{"formula": "Ga₆AlPSb₆", "sg": "Imm2, #44", "xc": "DFT (r2SCAN)", "effective mass of electrons [m_e]": 0.05}
{"formula": "Ir₆NiRu", "sg": "Cmmm, #65", "case": "+2.4% biaxial strain in the (001) plane", "xc": "DFT (r2SCAN)", "lattice parameter a [angstrom]": 5.518, "unit-cell parameter b [angstrom]": 7.798, "c [angstrom]": 5.309, "ρ_calc [g/cc]": 19.09, "average nearest-neighbor distance [angstrom]": 2.648, "minimum first-shell coordination distance d_min of Ru [angstrom]": 2.655}
{"formula": "Hf4Cr3C2N5", "sg": "R3m", "xc": "DFT (r2SCAN)", "lattice parameter a [angstrom]": 3.153, "c [angstrom]": 52.37, "ρ_calc [g/cc]": 10.65, "average nearest-neighbor distance [angstrom]": 2.175}
{"formula": "BaPbSn₂O₆", "sg": "Amm2, #38", "case": "+1% biaxial strain in the (001) plane, other dimensions held", "xc": "HSE06@PBE", "calculated direct gap Eg,dir [eV]": 2.501}
{"formula": "C10H5ClO3", "sg": "P-1", "case": "at 6 GPa", "xc": "r2SCAN+D3(BJ)-ATM", "volume per atom [Å^3/atom]": 8.7, "experimental value": "C10H5ClO3 (P-1) at ambient pressure: volume 11.05 Å³/atom (100 K, diffraction)"}
{"formula": "AgGaSTe", "sg": "P3m1, #156", "xc": "r2SCAN+D3(BJ)", "near-Fermi-level density of states (DOS, window half-width ≈ 0.2 eV) [states/eV per atom]": 0.601}
{"formula": "Cd2Zn4S5Se", "sg": "P3m1", "xc": "DFT (r2SCAN)", "effective mass of electrons [m_e]": 0.17}
{"formula": "BaZnO2", "sg": "P3121", "case": "+2% uniaxial strain along [0001]", "xc": "WC", "effective mass of electrons [m_e]": 0.35}
{"formula": "ZnCdMnNbO₆", "sg": "P1, #1", "case": "spins ferromagnetic", "xc": "hybrid DFT (HSE06)", "largest atomic spin magnetic moment [μ_B]": 3.750}
{"formula": "Al3SbAs2", "sg": "P-3m1", "case": "P3m1 order with 17% unlike pairs", "xc": "DFT (r2SCAN)", "enthalpy of formation [eV atom⁻¹]": -0.16}
{"formula": "Rb₂PbSe₂O₈", "sg": "R3̄m, #166", "xc": "DFT (r2SCAN)", "elastic-constant Debye temperature TD [K]": 259.2}
{"formula": "PbCdSe2", "sg": "P4/mmm", "xc": "PET-OMat-S (machine-learned potential)", "remark": "without LO-TO splitting", "ω_max(Γ) [1/cm]": 110}
{"formula": "IrNi₅", "sg": "P6̄2m, #189", "case": "-0.75% biaxial strain in the (0001) plane", "xc": "DFT (r2SCAN)", "remark": "doubtful", "volume per atom [Å^3/atom]": 11.2}
{"formula": "hematite (Fe₂O₃)", "case": "+1.12% shear strain between [11-20] and [0001]", "xc": "MS-B86bl", "near-Fermi-level density of states (DOS, window half-width ≈ 0.2 eV) [states/eV per atom]": 0.270, "degree of spin polarisation around EF [%]": -32.36, "largest atomic spin magnetic moment [μ_B]": 4.169, "experimental value": "unstrained Fe2O3 (α, R-3c): ordered moment 4.9 μB (for Fe)"}
{"formula": "MgHg₂Zn₃S₆", "sg": "Cm, #8", "xc": "HSE06@PBE", "calculated direct gap Eg,dir [eV]": 1.960}
{"formula": "Sc₃Sb₂Se", "sg": "Immm, #71", "xc": "SG4", "calculated VBM–CBM gap [eV]": 0.00}